- hexagonal In2ZnS4 [P63mc, hexagonal]: HSE06 computed least direct gap 1.08 eV; vs experiment: band gap = 2.5 eV (hexagonal, powder, 300 K, UV-Vis diffuse reflectance)
- Pd2Na [Fd-3m, cubic]: r2SCAN formation energy -0.18 eV/atom
- MoIrP [Pnma]: r2SCAN plasmonic quality −ε1/ε2 at 450 nm 0.00, reflectance at 450 nm 50 %, contrast of the reflectance between polarisations at 450 nm 8 points
- YSc2Te3 [P63/mmc]: r2SCAN density 5.81 g/cm³, energy above competing phases 34 meV/atom, cohesive energy 4.54 eV/atom, states at Fermi level 0.69 per eV per atom
- Sn2TlCl5 [I4/mcm, tetragonal]: r²SCAN+rVV10 net magnetic moment 0.00 μB/atom
- Na3LiTi2O6 [C2/m]: r2SCAN volume 10.3 Å³/atom
- IOF3 [P212121, orthorhombic]: r²SCAN+rVV10 highest vibration at Γ, without the longitudinal shift 824 cm⁻¹, strongest Raman line between 120 and 400 cm⁻¹ 285 cm⁻¹, scattering efficiency of the strongest Raman line between 120 and 400 cm⁻¹ 45.5 10⁻⁹ per cm and steradian, scattering efficiency of all the Raman lines between 120 and 400 cm⁻¹, longitudinal ones aside 197.6 10⁻⁹ per cm and steradian, share of the strongest Raman line between 120 and 400 cm⁻¹ in the spectrum's area 3 %
- ScNaTe2 [R-3m, rhombohedral]: HSE06 computed band gap 1.41 eV; vs experiment: band gap = 1.2 eV (powder, optical absorption)
- cubic Rb2Se: r²SCAN+rVV10 net magnetic moment 0.00 μB/atom
- InKO2 [R-3m, rhombohedral]: r2SCAN mean electron effective mass 0.33 m_e
- Nb3GeC [Cmcm, orthorhombic]: r2SCAN share of sunlight that a flat surface absorbs 42 %, plasmonic quality −ε1/ε2 at 633 nm 0.00, reflectance at 633 nm 56 %, transmittance of daylight through a film 10 nm thick 21 %, contrast of the reflectance between polarisations at 633 nm 5 points, ratio of the second-greatest to the greatest of the three principal plasma energies 0.63
- BAsO3 [R3c, rhombohedral]: r2SCAN electronic permittivity 2.99, lowest optical vibration at Γ 36 cm⁻¹, highest vibration at Γ, with the longitudinal shift 1398 cm⁻¹